First-principles data

Q: What does LDA give for a two-dimensional (2D) nanosheet of ordered Ta$_{0.5}$Nb$_{0.5}$SeSI$_{2}$ (uniaxially strained in-plane by +3%, normal to a shortest lattice vector)?
A: The theoretical min. direct gap is 1.395 eV.

Task: estimate the GGA-PBEsol result for YNbPt$_{2}$ [#38].
Answer: V/N 18.8 Å^3/atom

Q: What does GGA-PBE give for HfTa$_{3}$NbC$_{5}$ [#44] (+1.5% equibiaxial strain in (001))?
A: The V/N is 11.7 Å^3/atom.

Task: estimate the rev-vdW-DF2 result for MgCuS2 [P4mm].
Answer: mass density 3.081 g/cm³, avg. NN distance r$_{NN}$ 2.385 Å, cell parameter a 4.681 Å, cell parameter along the c axis 11.21 Å and mean distance between the sulfur site and the 4 closest atoms 2.404 Å

Task: estimate the PET-OMAD-S (machine-learned potential) result for Ba2PbTiO6 [Pmm2] (-3.6% uniaxial strain along [100]).
Answer: total energy per atom referenced to zero strain 9.789 meV per atom and σ$_{uniaxial}$ (tensile > 0) -5.145 GPa

Q: What does HSE06@PBE give for AlTaO$_{4}$ (aluminum tantalate) [#109] (+3% equibiaxial strain in (001))?
A: The theoretical min. direct gap is 4.750 eV.

Q: What does GGA-PBEsol give for Lu$_{4}$PdGe$_{8}$ [#25] (pressure: 10 GPa)?
A: The first-shell Pd bond distance (max.) is 2.472 Å and the (V − V$_{0}$)/V$_{0}$ is -8.767 %.

Task: estimate the GGA-PBE result for Hf$_{3}$SnO$_{8}$ [#115].
Answer: V/N 11.5 Å^3/atom

Q: What does GGA-PBEsol give for a two-dimensional (2D) nanosheet of PbSnCl$_{4}$?
A: The conduction band minimum below the vacuum level is 4.45 eV.

Q: What does HSE06 give for Al$_{4}$GeO$_{8}$ [#12]?
A: The theoretical bandgap is 5.94 eV.

Q: What does PET-OMat-S (machine-learned potential) give for In4N3Sb [P3m1]?
A: The V/N is 19.9 Å^3/atom.

Q: What does GGA-PBE give for NbW5IrPt [Pmm2]?
A: The theoretical bandgap is 0.00 eV.

Task: estimate the r²SCAN result for rutile MgF2 [P42/mnm] (at 7.5 GPa).
Answer: V/N 10.1 Å^3/atom
When MgF2 (P42/mnm) at ambient pressure is measured, the volume is 10.87 Å³/atom (diffraction).

Task: estimate the GGA-PBEsol result for Cd$_{3}$TeS$_{2}$ [#36].
Answer: V/N 27.6 Å^3/atom

Task: estimate the RPBE result for CoRhAl [#156].
Answer: density of states within about 0.2 eV of the Fermi energy 0.892 states/eV per atom, ⟨v$_{F}$⟩ 2.960 10⁵ m/s, DOS spin polarization near E$_{F}$ -39.43 % and maximum spin magnetic moment on a single atom 1.051 μB

Q: What does GGA-PBE give for BaSr$_{2}$Ti$_{3}$O$_{9}$ [#123]?
A: The mass density is 5.300 g/cm³, the avg. NN distance r$_{NN}$ is 2.139 Å, the cell parameter a is 3.973 Å, the cell parameter along the c axis is 11.92 Å and the mean distance between the titanium site and the 6 closest atoms is 1.986 Å.

Task: estimate the GGA-PBEsol result for Nb$_{3}$Te$_{4}$ [#176] (+0.5% equibiaxial strain in (0001)).
Answer: density of states within about 0.4 eV of the Fermi energy 0.434 states/eV per atom

Task: estimate the r²SCAN result for ordered LiTa$_{0.5}$Nb$_{0.5}$O$_{3}$ [#225] (pressure: 10 GPa).
Answer: V/N 11.6 Å^3/atom

Task: estimate the GGA-PBE result for LaMnSi$_{2}$ [#63] (-1% equibiaxial strain in (010)).
Answer: net magnetization 0.48 μB/atom
Measurements on LaMnSi2 (Cmcm) find a net moment of 0.45 μB/atom (extrapolated to infinite field, at 4.2 K, by magnetic measurements, on a polycrystal).

Q: What does GGA-PBE give for NbP (niobium phosphide) [#225]?
A: The bulk modulus B is 170 GPa.
In experiments on NbP (I41md), the bulk modulus is 207 GPa (synchrotron XRD in a diamond anvil cell).

Task: estimate the PET-OMat-S (machine-learned potential) result for HfRuWN$_{3}$ [#107].
Answer: lowest q = 0 optical phonon frequency ν$_{opt}$ (minus sign if imaginary) -84.53 1/cm

Q: What does SevenNet-0+D3(BJ) (machine-learned potential) give for Al2AsNO8 [P222] (remark: without LO-TO splitting)?
A: The top zone-centre optical mode is 969 1/cm.

Task: estimate the PET-MAD-S 1.6 (machine-learned potential) result for fluorite-type CoSi2 [Fm-3m].
Answer: V/N 12.5 Å^3/atom
Experimentally, it has a volume of 12.87 Å³/atom (diffraction).

Task: estimate the PBE+D3(BJ) result for HfPtS4 [P2/m] (-3.6% biaxial strain in the (100) plane, other dimensions held) (remark: without LO-TO splitting).
Answer: top zone-centre optical mode 368 1/cm

Q: What does GGA-PBE give for Li$_{2}$AgSn$_{2}$ [#141]?
A: The V/N is 21.9 Å^3/atom.

Q: What does GGA-PBEsol give for NaLaRuTaO$_{6}$ [#216]?
A: The V/N is 12.1 Å^3/atom.

Task: estimate the AM05 result for beta-iron monoboride (FM state).
Answer: V/N 7.7 Å^3/atom
In the lab, FeB (Pnma) shows a volume of 8.23 Å³/atom (300 K, diffraction).

Task: estimate the GGA-PBEsol result for Mn$_{3}$Ni$_{3}$Sn$_{2}$ [#38].
Answer: cell parameter a 4.201 Å, cell parameter along the b axis 5.337 Å, cell parameter along the c axis 9.336 Å, mass density 9.176 g/cm³, avg. NN distance r$_{NN}$ 2.506 Å and distance from nickel to the closest atom in its first coordination shell 2.480 Å

Q: What does GGA-PBEsol give for Ni$_{5}$AuSn$_{2}$ [#38]?
A: The density of states within about 0.2 eV of the Fermi energy is 0.601 states/eV per atom.

Task: estimate the r²SCAN result for B$_{2}$NP [#8] (remark: doubtful: it includes the strain energy of another functional's geometry).
Answer: ΔE vs. R3m order -14.58 meV per atom

Task: estimate the SCAN result for a sheet of Cr2I2ClBr3 (+0.5% biaxial strain in its plane).
Answer: maximum spin magnetic moment on a single atom 3.024 μB

Q: What does GGA-PBEsol give for ordered Hg$_{0.5}$Cd$_{0.5}$Se$_{0.5}$Te$_{0.5}$ [#25]?
A: The V/N is 31.5 Å^3/atom.